- PrBi2O4I in P4/mmm, neutral O vacancy, 32-atom cell: DFT (r2SCAN) density of states within about 0.4 eV of the Fermi energy 0.290 states/eV per atom, spin polarization ratio near the Fermi energy 91.27 %, total magnetization of the cell 7.974 Bohr magnetons, largest local spin magnetic moment μ_spin 1.821 Bohr magnetons
- CdZn4Se2Te3 in #8, Sb_Te (site 1 of 3), 8.33% Sb: DFT-PBEsol computed largest gap near EF 0.659 eV, computed HOMO-LUMO energy gap ΔEHL 0.000 eV
- MnCoO4 in C2/m, sheet, 2 layers: rVV10 (remark: doubtful) WF 7.8 eV
- Hf2CoAl8 in #123, v_Al× (site 3 of 3), 33-atom cell: DFT (r2SCAN) average outward displacement of the defect's nearest neighbors -0.037 Å, maximum displacement of a host atom from its unrelaxed position 0.344 Å
- La3Zn2Al, slab cut parallel to the (110) plane, about 13 Å thick, with Ga for the outermost Al: DFT (r2SCAN) density of states within about 0.2 eV of the Fermi energy 0.835 states/eV per atom
- TlF3 in #62: hybrid DFT (HSE06) cell length a 5.835 Å, cell parameter along the b axis 7.130 Å, cell length c 4.951 Å, density ρ 8.428 g/cc, ⟨dNN⟩ 2.162 Å, closest atom–atom distance 2.119 Å [measured: a = 5.825, b = 7.024, c = 4.851 Å (diffraction, on the paper's own axes), density = 8.65 g/cm³ (298 K)]
- Rb2CdNiF6 in #225, v_Rb×, 30-atom cell: PBEsol+U (remark: not the ground state; doubtful: the moment doesn't fit the electron count, so bands are partly filled on this k-mesh) total magnetization of the cell 6.761 Bohr magnetons, largest local spin magnetic moment μ_spin 1.996 Bohr magnetons
- PtPdNi2 in #8, v_Pt×, 36-atom cell: r²SCAN+rVV10 density of states within about 0.4 eV of the Fermi energy 0.943 states/eV per atom, spin polarization ratio near the Fermi energy -61.79 %, total magnetization of the cell 21.22 Bohr magnetons, largest local spin magnetic moment μ_spin 1.038 Bohr magnetons
- InGa4P4Sb in Imm2, (100) surface, 4.0 Å film: DFT-PBEsol CBM depth below vacuum 3.9 eV
- alpha-BeO, Ru_Be, 25% Ru: PBEsol+DMFT maximum long-time d-shell magnetic moment in the paramagnetic phase 0.202 Bohr magnetons, max. instantaneous d moment 1.597 Bohr magnetons
- TaPd2Au in #69: hybrid DFT (HSE06) bulk modulus K 222 GPa
- In2Ga2Se3Te in #6, ultrathin sheet, 3 layers: r²SCAN+D3(BJ) ⟨dNN⟩ 2.579 Å, separation of the outermost nuclei along the surface normal 22.05 Å, average spacing between adjacent layers 8.411 Å
- TiMnSb in #62, (010) surface, 3.8 Å film: DFT (LDA) (remark: doubtful) density of states within about 0.2 eV of the Fermi energy 0.800 states/eV per atom, spin polarization ratio near the Fermi energy -85.79 %, largest local spin magnetic moment μ_spin 3.824 Bohr magnetons
- Rb2MgCdF6 in #225: hybrid DFT (HSE06) cell length a 8.503 Å
- Ba2Ga3Ge in P6/mmm: r²SCAN+D3(BJ) (remark: doubtful: it includes the strain energy of another functional's geometry) formation enthalpy -0.6 eV/atom
- CrIr3 in #221, (311) surface, 6.8 Å film: rMS-RPBEl (remark: doubtful: it includes the strain energy of another functional's geometry) γ_surf 3.3 J/m²
- PbB2Se4 in #97: DFT-PBEsol computed band-gap energy 1.7 eV
- MgCd2Zn2Se5 in #160: BLYP electron effective mass m* 0.10 mₑ
- orthorhombic perovskite CdSnO3, Ga_Sn, 1 in 8: DFT (LDA) (remark: doubtful) total magnetization of the cell 0.000 Bohr magnetons, largest local spin magnetic moment μ_spin 0.000 Bohr magnetons
- LaZn5Ga2 in #71, Sn_Ga, 1 in 8: r²SCAN+D3(BJ)-ATM density of states within about 0.4 eV of the Fermi energy 0.251 states/eV per atom
- MoAl4 in #87, (100) surface, 13.1 Å film: DFT-PBEsol γ_surf 2.0 J/m²
- orthorhombic Cu2GeSe3, (010) surface, 17.5 Å film: DFT (LDA) WF 4.9 eV
- MnCoPd6 in P4/mmm, neutral Co vacancy, 32-atom cell: DFT (r2SCAN) average outward displacement of the defect's nearest neighbors -0.006 Å, maximum displacement of a host atom from its unrelaxed position 0.021 Å
- Hf2NbVN4 in #8, (010) surface, 7.8 Å film: r²SCAN+rVV10 γ_surf 3.0 J/m²
- Zr2Nb in #129, (001) surface, 11.3 Å film: DFT (r2SCAN) γ_surf 1.5 J/m²
- BaSr3Pt4In8 in #8: SevenNet-l3i5 (machine-learned potential) mean atomic volume 26 A^3/atom
- CoNiGe2 in #31, (010) surface, 5.3 Å film: AM05 (remark: doubtful: it includes the strain energy of another functional's geometry) γ_surf 2.4 J/m²
- AgCuIn2Se2Te2 in C2, neutral Se interstitial, 32-atom cell, from the pure elements: DFT-PBEsol E_f 1.1 eV
- Ruddlesden-Popper Ba2SnO4 in #139, Au_Sn, 1 in 5: hybrid DFT (HSE06) (remark: doubtful) computed largest gap near EF 1.444 eV
- theta-TaN in #187, Pd_Ta, 25% Pd: HSEsol density of states within about 0.4 eV of the Fermi energy 0.220 states/eV per atom
- LaAg9Zn3 in #2, Cd_Ag (10-fold site), 1 in 18: DFT-PBEsol substitution energy 0.0 eV
- ScFe8Al3 in #156, Ga_Al (next to 4 Al and 12 Fe), 1 in 9: DFT-PBEsol density of states within about 0.4 eV of the Fermi energy 1.076 states/eV per atom, spin polarization ratio near the Fermi energy -0.35 %, total magnetization of the cell 24.1 Bohr magnetons, largest local spin magnetic moment μ_spin 1.310 Bohr magnetons